Simulation summary

Task: estimate the PBEsol result for ZnCa2O3 in P-6m2.
Answer: atomic volume 15 A^3/atom

Q: What does WC give for PtAl2 in P4/mmm?
A: The mean density of states in a window of roughly ±0.2 eV centred on EF is 0.416 states/eV per atom and the average Fermi velocity is 8.070 10⁵ m/s.

Task: estimate the r2SCAN result for TaGaCu4O8 in I-4m2.
Answer: total magnetic moment per atom 0.3 μB/atom

Q: What does PET-OMat-S (machine-learned potential) give for La2AuZn in P4/mmm (+1.6% biaxial strain in the (001) plane)?
A: The E(ε) − E(0) is 2.998 meV per atom and the avg. in-plane stress (+ = tension) is 1.173 GPa.

Q: What does WC give for a two-dimensional structure of SnPbO2 (biaxial in-plane strain ε = +1%) (remark: doubtful)?
A: The E_vac − E_CBM is 3.2 eV.

Q: What does PBE0 give for GeSnO4 in Cmmm?
A: The computed minimum direct energy gap is 3.087 eV.

Task: estimate the PET-OMat-S (machine-learned potential) result for Sc4In3N7 in Cm.
Answer: lowest zone-center optical phonon frequency (negative if imaginary) 121.0 cm-1

Q: What does optB86b-vdW give for cubic BaTiO3 in Pm-3m?
A: The formation energy per atom is -3.4 eV per atom.
As measured, BaTiO3 (P4mm) has a formation enthalpy of -394.8 kcal/mol.

Task: estimate the PBE+D3 result for zinc-blende GaAs in F-43m.
Answer: computed E_gap 0.3 eV
Experiment gives it a band gap of 1.42 eV (zincblende, 300 K, spectroscopic ellipsometry).

Q: What does PBEsol give for a sheet of AsI3?
A: The average electron effective mass is 0.45 m_e.

Task: estimate the PET-OMat-S (machine-learned potential) result for SnCuTeSe in R3m.
Answer: isotropic shear modulus μ (Hill approximation) 18.08 GPa, VRH Young's modulus 49.16 GPa, C11 77.53 GPa, C12 48.42 GPa, C13 46.04 GPa and C33 88.94 GPa

Q: What does CHGNet 0.3.0 (machine-learned potential) give for CuAsF4 in Cmmm (9 GPa) (remark: doubtful: it relaxed to a cell whose proportions differ from the given one's by over 8%)?
A: The atomic volume is 12 A^3/atom.

Q: What does PET-MAD-S 1.6 (machine-learned potential) give for BiCs3SbBr9 in P3m1 (+3.38% [11-20]/[1-100] shear strain)?
A: The E(ε) − E(0) is 0.737 meV per atom and the τ is 0.177 GPa.

Q: What does LDA give for BiInO2S in I4mm?
A: The atomic volume is 16 A^3/atom.

Q: What does PBEsol give for ordered W0.5Mo0.5S3 in P4/mmm (4 GPa)?
A: The atomic volume is 24 A^3/atom.

Task: estimate the rSCAN result for ordered Si0.5Sn0.5 in P63/mmc (remark: doubtful: it includes the strain energy of another functional's geometry).
Answer: total energy with respect to the Pmma structure 342.2 meV per atom

Task: estimate the PBEsol result for HfSiO4 in R-3m (remark: doubtful: it includes the strain energy of another functional's geometry).
Answer: formation energy per atom -3.0 eV per atom
As measured, HfSiO4 (I41/amd) has a formation enthalpy of -2050 kJ/mol (powder, 298 K, drop solution calorimetry).

Q: What does PBE give for WMoN2 in P-3m1?
A: The mean density of states in a window of roughly ±0.4 eV centred on EF is 0.464 states/eV per atom.

Q: What does MACE-MPA-0 (machine-learned potential) give for AuCs2PI6 in P4/mmm?
A: The C44 is 6.27 GPa, the ν (Hill average) is 0.270, the isotropic aggregate VP is 2.397 km s⁻¹, the transverse sound velocity vt of the polycrystalline aggregate is 1.345 km s⁻¹ and the Debye temperature derived from elastic moduli is 130.2 K.

Task: estimate the PBEsol result for WTa4C5 in I4/m (+4.5% [001] uniaxial strain, lateral dimensions fixed).
Answer: mean density of states in a window of roughly ±0.2 eV centred on EF 0.376 states/eV per atom

Task: estimate the PBEsol result for defect chalcopyrite Ga2HgS4 (+2% [001] uniaxial strain).
Answer: ⟨ε⊥⟩ -0.758 %

Task: estimate the PBEsol result for GaMoAs in I4mm ((110) biaxial strain, ε = +1.6%).
Answer: perpendicular strain ε⊥ along the (110) normal -0.589 %

Q: What does MACE-MPA-0 (machine-learned potential) give for Ti2KCP in P4mm ((110)-plane biaxial strain: -2.25%, cell clamped out of plane)?
A: The lowest zone-center optical phonon frequency (negative if imaginary) is 93.76 cm-1.

Q: What does PBE give for ordered Si0.5Ge0.25Sn0.25 in P-4m2 (+1.6% [110] uniaxial strain)?
A: The unit-cell parameter a is 4.146 angstrom, the unit cell dimension c is 5.824 angstrom, the density is 4.107 g cm⁻³, the average nearest-neighbor distance is 2.504 angstrom, the min. Sn–1NN distance is 2.596 angstrom and the first-shell Sn bond distance (max.) is 2.596 angstrom.